compound; space group; system; method; remark; result; observed
CuFe2O4; Fd-3m, #227; -; MACE-MPA-0 (machine-learned potential); -; volume 11 Å³/atom; -
InGa5N6; Cm, #8; -; MACE-MPA-0 (machine-learned potential); -; volume 12 Å³/atom; -
MgY2C2; P-6m2, #187; Au_Mg, on 1 of 7 sublattice sites; r2SCAN; doubtful: the average over energy may be far from the value at the Fermi level itself, and can even change the other way; density of states within about 0.4 eV of the Fermi level 0.265 states/eV per atom; -
Al2PAs; R3m; neutral Al-on-As antisite, under +1.2% of biaxial strain in the (0001) plane ({111} on the underlying cubic axes), 28-atom cell; LDA; -; "net spin moment of the cell 1.934 μB; largest spin moment on one atom 0.629 μB"; -
LuAlO3; R-3c, #167; -; PBEsol; -; highest zone-centre vibration of the computed cell 772.6 cm⁻¹; -
NiCuAl3; P3m1; -; PBE; -; "density of states within about 0.2 eV of the Fermi level 0.203 states/eV per atom; shear modulus (Hill average) 80.73 GPa; Young's modulus (Hill average) 197.5 GPa; elastic constant C11 219.0 GPa; elastic constant C12 74.41 GPa; elastic constant C13 53.43 GPa"; -
(11-20)-oriented CrMnTe2 surface; P-3m1, #164; t_film = 4.2 Å; PBE; -; work function 4.4 eV; -
B2 ScAg; -; -; PW91; doubtful: it includes the strain energy of another functional's geometry; formation energy -0.3 eV/atom; formation enthalpy -52.5 kJ/mol